Simulation summary

compound  space group  system  method  remark  result  experiment
cubic cesium lead trifluoride  -  (001)-plane biaxial strain: +2%  LDA  -  E_strain 5.677 meV/atom; mean in-plane normal stress in the tension-positive convention 2.437 GPa  -
19H-silicon carbide  No. 156  (10-10)-plane biaxial strain: +1%  non-SCC DFTB (tight binding)  -  volume per atom 10.7 A^3/atom  unstrained SiC (P3m1): volume = 10.34 Å³/atom (diffraction)
Ru3OsB8  No. 38  -  SevenNet-l3i5 (machine-learned potential)  without LO-TO splitting  highest phonon wavenumber at q = 0 (without LO–TO splitting) 781 cm⁻¹  -
RuTiO3  No. 161  under 5 GPa pressure  PW91  -  volume per atom 10.2 A^3/atom  -
Ag2GeO2  No. 15  -  HSE06@PBE  -  calculated E_g (direct) 2.246 eV  -
matlockite-type BaFI  -  -1.5% [110] uniaxial strain  r2SCAN  -  ε_s 8.9  unstrained BaFI (P4/nmm): static permittivity = 8.8
4H-elemental silver  No. 194  (0001)-plane biaxial strain: -1.2%  LDA  -  calculated energy gap 0.00 eV  unstrained Ag (phase not stated): band gap = 0 eV (a metal, no gap)
Ge2Sb2Se5  Cm  -  HSEsol  -  calculated E_g (direct) 0.387 eV  -
wurtzite GaN  P63mc  +2.4% uniaxial strain along [1-100], other dimensions held  Stillinger-Weber (force field)  -  E_strain 7.202 meV/atom; uniaxial stress σ (positive in tension) 8.354 GPa  -
VWS2Te2  No. 156  (0001)-plane biaxial strain: +4.5%  PBE  -  net spin moment 0.12 μB/atom  -
Sn4Cu4PdAu3  No. 38  -  r2SCAN  doubtful: it includes the strain energy of another functional's geometry  enthalpy of formation -0.12 eV per atom  -
L11 CuNi  No. 166  -  PBEsol  doubtful  electronic density of states near the Fermi level (within about 0.2 eV) 0.837 states/eV per atom; electron spin polarization in an energy window around E_F -15.27 %  -
fcc aluminum  -  -  LDA  -  volume per atom 15.7 A^3/atom  volume = 16.60 Å³/atom (diffraction)
TiSi2O6  C222  -  r2SCAN  -  volume per atom 15.6 A^3/atom  -
body-centered cubic rubidium  -  -  r²SCAN+D3(BJ)+SOC  -  bulk elastic modulus 3 GPa  bulk modulus = 2.6 GPa (cubic, 298 K)
lithium iron(III) pyrophosphate  No. 4  -  PBEsol  -  unit-cell edge length a 4.860 Å; unit-cell edge length b 8.113 Å; lattice constant c 6.994 Å; mass density 3.018 g cm⁻³; ⟨d_NN⟩ 1.607 Å; conventional unit cell angle β 109.1 °  a = 4.809, b = 8.057, c = 6.928 Å (neutron powder diffraction, on the paper's own axes)
Mo2Mn4Fe11C5  C2/m  -  PBE  -  unit-cell edge length a 10.55 Å; unit-cell edge length b 7.537 Å; lattice constant c 6.441 Å; conventional unit cell angle β 119.9 °  -
InBBi2  No. 160  -  PBEsol  -  electronic density of states near the Fermi level (within about 0.2 eV) 0.500 states/eV per atom  -
Ba4Mg3Fe2As6  Cmcm  -  PBE  -  maximum local spin moment 2.730 μB  -
Ta3CN2  No. 38  -3.6% biaxial strain parallel to (001), zero out-of-plane strain  PBEsol  -  ⟨d_NN⟩ 2.046 Å; shortest center-to-vertex distance in the C coordination polyhedron 2.050 Å; d_max from C to its first coordination shell 2.111 Å  -
TiZr2O6  Immm  at 7.5 GPa  LDA  -  d_max from Ti to its first coordination shell 2.095 Å; (V − V_0)/V_0 -2.570 %  -
TaBiSr2O6  No. 14  -  MACE-MPA-0+D3(BJ) (machine-learned potential)  -  wavenumber of the lowest-lying optical phonon at the Brillouin zone centre (negative if imaginary) -148.7 cm⁻¹  -
matlockite-type BaFBr  P4/nmm  +2.4% uniaxial strain along [110]  PBE  -  E_strain 2.188 meV/atom; uniaxial stress σ (positive in tension) 1.079 GPa  -
CdHgBr4  P-4m2  +1.5% biaxial strain in the (001) plane  GW (G₀W₀@PBE)  -  calculated energy gap 3.10 eV  -